DFT (LDA) predicts that AsTeCl (P6_3mc, no. 186) (remark: without LO-TO splitting) has an ω_max(Γ) of 263 1/cm.
DFT (PBEsol) gives In2BP3 (I-4m2, no. 119) a crystal density of 4.601 g/cm^3, a mean nearest-neighbour distance of 2.302 Å, a lattice parameter a of 3.746 Å, a c-axis length of 17.15 Å and a ⟨dNN⟩ (In site, 4-fold coordination) of 2.487 Å.
hybrid DFT (HSE06) predicts that Cs3AuBr2 (I4/mmm) (on the lattice of Cs3AuI2) has a lowest zone-center optical phonon frequency (negative if imaginary) of 19.68 1/cm.
BEEF-vdW predicts that Y3SiC (Pm-3m) has an average volume per atom of 22.0 A^3/atom.
DFT (r2SCAN) gives Sc2AlInO6 (P21/c) a lowest zone-center optical phonon frequency (negative if imaginary) of 90.79 1/cm, an average electronic part of the relative permittivity of 4.316 and a long-wavelength index of refraction (isotropic average) of 2.077.
MACE-MPA-0 (machine-learned potential) predicts that YScAu2Ge2 (yttrium scandium gold germanide) (P3m1, no. 156) has a formation enthalpy of -0.78 eV atom⁻¹.
PET-MAD-S 1.6 (machine-learned potential) gives SrCuSi (strontium copper silicide) (P6_3/mmc, no. 194) a formation enthalpy of -0.39 eV atom⁻¹.
DFT (PBEsol) gives GaAl3As2PSb (Pm, no. 6) a computed Eg of 0.17 eV.
DFT (r2SCAN) predicts that TlCdSbCl6 (P312, no. 149) has a conduction-band effective mass of 1.20 m0.
DFT (r2SCAN) gives Hf3NbCN3 (Immm) a DOS near EF (about ±0.2 eV) of 0.276 states/eV per atom.
HSE12 gives HfNb3C2N2 (Pmmm, no. 47) a DOS near EF (about ±0.2 eV) of 0.306 states/eV per atom.
PET-MAD-S 1.6 (machine-learned potential) predicts that intermetallic Zn3Al (Cmmm, no. 65) has a lowest zone-center optical phonon frequency (negative if imaginary) of 87.41 1/cm.
hybrid DFT (HSE06) predicts that intermetallic Mg3ZrSc2Pd6 (Immm, no. 71) has a computed Eg of 0.00 eV.
DFT (PBEsol) gives AlB (aluminum boride) (R-3m, no. 166) an e-ph resistivity at 300 K (I ∥ ab) of 3.541 micro-ohm cm, an e-ph resistivity at 300 K (I ∥ c) of 6.094 micro-ohm cm, a λep of 0.468 and an electron mean free path at 300 K of 20.45 nm.
OFR2 predicts that Mg4NiRh (P2/m) has a DOS near EF (about ±0.4 eV) of 0.390 states/eV per atom and a Mg2Rh–Mg2Ni mixing energy (I4/mmm endmembers as reference) of -1.546 meV atom⁻¹.
optB88-vdW gives Na2PbGeBr6 (R3, no. 146) (at 3 GPa) an average volume per atom of 28.4 A^3/atom.
PET-OMat-S (machine-learned potential) gives intermetallic Cu2AgZn (P4/mmm, no. 123) a formation enthalpy of 0.00 eV atom⁻¹.
GW (G₀W₀@PBEsol) predicts that CsLiMgO2 (cesium lithium magnesium oxide) (C2/m, no. 12) has a computed minimum direct energy gap of 5.409 eV.
PET-OMat-S (machine-learned potential) gives intermetallic CaY2Ru (P4/mmm, no. 123) (remark: without LO-TO splitting) an ω_max(Γ) of 181 1/cm.
vdW-DF2 gives NaLiMgTe2 (sodium lithium magnesium telluride) (P3m1, no. 156) a lowest zone-center optical phonon frequency (negative if imaginary) of 58.60 1/cm.
DFT (r2SCAN) predicts that Cu2Lu2STe3 (C2, no. 5) (using the Cu2In2STe3 cell parameters) has a lowest zone-center optical phonon frequency (negative if imaginary) of 29.04 1/cm.
TPSS gives Mg2Pt (I4/mcm) a formation enthalpy of -0.64 eV atom⁻¹. As measured, it has a formation enthalpy of -195.6 kJ/mol (powder, 298 K, solution calorimetry in tin).
BEEF-vdW predicts that Ti2S (titanium sulfide) (P6_3/mmc, no. 194) has a DOS near EF (about ±0.2 eV) of 0.735 states/eV per atom.
optPBE-vdW predicts that Cu2GeTe3 (Cm) has a computed Eg of 0.00 eV.
PET-OMat-S+D3(BJ) (machine-learned potential) gives InSiTe2S (C2, no. 5) an average volume per atom of 27.6 A^3/atom.
optB86b-vdW gives Ti2MoS4Se2 (P-6m2, no. 187) (remark: doubtful: it includes the strain energy of another functional's geometry) a formation enthalpy of -1.11 eV atom⁻¹.
hybrid DFT (HSE06) predicts that Sr2RuAlO6 (strontium ruthenium aluminum oxide) (Fm-3m, no. 225) (remark: not the ground state) has a maximum spin magnetic moment on a single atom of 1.782 μB.
r2SCAN+SOC gives TaNb3C2As2 (P3m1, no. 156) an average volume per atom of 14.3 A^3/atom.
GW (G₀W₀@HSE06) predicts that CuAlSeTe (I2_12_12_1, no. 24) has a computed Eg of 2.00 eV.
SevenNet-l3i5 (machine-learned potential) predicts that CdAl4Sb4Se (R3m, no. 160) (remark: without LO-TO splitting) has an ω_max(Γ) of 330 1/cm.
hybrid DFT (HSE06) gives wurtzite CdS (uniaxially strained by +2% along [11-20]) a computed minimum direct energy gap of 1.948 eV. Experimentally, unstrained CdS (wurtzite, P63mc) has a band gap of 2.42 eV (at Γ).
MS-B86bl gives Zr2AlN (zirconium aluminum nitride) (R-3m, no. 166) a formation enthalpy of -1.04 eV atom⁻¹.